{"formula": "rock-salt CTi", "sg": "Fm-3m", "xc": "DFT-PBE", "atomic volume [A^3/atom]": 10.2, "experiment": "volume = 10.13 Å³/atom (diffraction)"}
{"formula": "BrCl₃Li₄", "sg": "Pm-3m", "xc": "DFT-PBEsol", "polycrystalline shear modulus in the Voigt-Reuss-Hill approximation [GPa]": 22.31, "Hill Young's modulus EH [GPa]": 54.76, "largest normal-mode wavenumber at the simulation cell's Brillouin-zone center [cm^-1]": 307.1, "energy relative to the composition-weighted average of LiCl and LiBr in their Fm-3m forms [meV/atom]": 12.24, "VRH Poisson's ratio": 0.227, "longitudinal sound velocity vl (polycrystalline) [km/s]": 4.942}
{"formula": "AsB₂Bi", "sg": "P-4m2", "xc": "DFT-PBE", "ΔHf [eV per atom]": 0.51}
{"formula": "2H-AlN", "case": "uniaxial strain ∥ [1-100]: +1.5%", "xc": "r2SCAN+D3(BJ)", "hole conductivity effective mass (directional harmonic mean) [m_e]": 0.691}
{"formula": "2H-AlP", "xc": "DFT-PBEsol", "mass density [g/cm³]": 2.351, "mean distance to the closest neighbouring atom [angstrom]": 2.367, "length of lattice vector a [angstrom]": 3.862, "lattice parameter c [angstrom]": 6.340, "average of the 4 shortest interatomic distances from the Al site [angstrom]": 2.369, "experiment": "AlP (F-43m): density = 2.42 g/cm³"}
{"formula": "cubic Rb₂Se", "case": "biaxial ε∥ = -1.2%, (001) plane", "xc": "PET-MAD-S 1.6 (machine-learned potential)", "E(ε) − E(0) [meV/atom]": 1.242, "mean biaxial stress (tension positive) [GPa]": -0.371}
{"formula": "MgTe₂Zn", "sg": "P3m1", "xc": "DFT-PBEsol", "mass density [g/cm³]": 4.673, "mean distance to the closest neighbouring atom [angstrom]": 2.672, "length of lattice vector a [angstrom]": 4.401, "lattice parameter c [angstrom]": 7.305, "average of the 4 shortest interatomic distances from the Te site [angstrom]": 2.711}
{"formula": "RhCuTi2", "sg": "P4/mmm", "xc": "DFT (LDA)", "near-Fermi-level density of states (DOS, window half-width ≈ 0.2 eV) [states/eV per atom]": 1.179, "average vF [10⁵ m/s]": 2.031}
{"formula": "gamma-TiCu", "sg": "P4/nmm", "case": "at 1.5 GPa", "xc": "DFT (LDA)", "near-Fermi-level density of states (DOS, window half-width ≈ 0.2 eV) [states/eV per atom]": 0.594, "average vF [10⁵ m/s]": 3.879}
{"formula": "CdS₂Sn", "sg": "P-4m2", "case": "fixed CdZnS₂ cell", "xc": "DFT (LDA)", "average vF [10⁵ m/s]": 3.221}
{"formula": "LiO₂Rh", "sg": "R-3m", "xc": "DFT-PBE", "calculated bandgap [eV]": 0.73}
{"formula": "AlGaN₂", "sg": "P4/mmm", "xc": "HSE06@PBE", "calculated bandgap [eV]": 2.35}
{"formula": "CsCl-type GaRu", "case": "under biaxial strain of +2% in the (110) plane, other dimensions fixed", "xc": "DFT (LDA)", "softest optical mode frequency at q = 0 (negative if unstable) [cm^-1]": 188.8}
{"formula": "Al₂AsGaN₂", "sg": "I-4m2", "xc": "PET-OMAD-S (machine-learned potential)", "ΔHf [eV per atom]": -0.59}
{"formula": "sphalerite SeZn", "xc": "HSE06@PBE", "calculated bandgap [eV]": 2.39, "experiment": "band gap = 2.7 eV (p-type)"}
{"formula": "Cu₂LaO₄Y", "sg": "P2/m", "xc": "DFT-r2SCAN", "ΔHf [eV per atom]": -2.58}
{"formula": "TaNbP2", "sg": "P4/mmm", "xc": "DFT-PBEsol", "near-Fermi-level density of states (DOS, window half-width ≈ 0.2 eV) [states/eV per atom]": 0.693, "polycrystalline shear modulus in the Voigt-Reuss-Hill approximation [GPa]": 87.63, "Hill Young's modulus EH [GPa]": 228.2, "elastic stiffness constant C11 [GPa]": 307.7, "elastic stiffness constant C12 [GPa]": 216.1, "elastic stiffness constant C13 [GPa]": 51.96}
{"formula": "rock-salt SSc", "sg": "Fm-3m", "xc": "PET-OMAD-S (machine-learned potential)", "atomic volume [A^3/atom]": 17.0, "experiment": "volume = 17.23 Å³/atom (diffraction)"}
{"formula": "Hf2Si", "sg": "I4/mcm", "case": "on the lattice of Hf2Ge", "xc": "DFT-PBEsol", "product of resistivity and electron mean free path along the c direction [10⁻¹⁶ Ω m²]": 10.81}
{"formula": "cubic Na₂S", "case": "biaxial ε∥ = +1%, (001) plane", "xc": "DFT-PBEsol", "mass density [g/cm³]": 1.864, "mean distance to the closest neighbouring atom [angstrom]": 2.826, "minimum first-shell coordination distance d_min of S [angstrom]": 2.826, "maximum first-shell bond length around sulfur [angstrom]": 2.826, "strain perpendicular to the (001) plane [%]": -0.590, "experiment": "unstrained Na2S (Fm-3m): density = 1.86 g/cm³ (298 K)"}
{"formula": "α-MgH2", "sg": "P42/mnm", "xc": "DFT-PBE", "calculated bandgap [eV]": 3.71}
{"formula": "Pd", "sg": "Fm-3m", "xc": "DFT (LDA)", "B0 [GPa]": 228, "experiment": "bulk modulus = 195 GPa (corrected for zero-point effects)"}
{"formula": "half-Heusler NiSbTi", "xc": "DFT-r2SCAN", "calculated bandgap [eV]": 0.00}
{"formula": "LaAlSi", "sg": "P-6m2", "xc": "DFT-r2SCAN", "room-temperature resistivity [micro-ohm cm]": 35.7}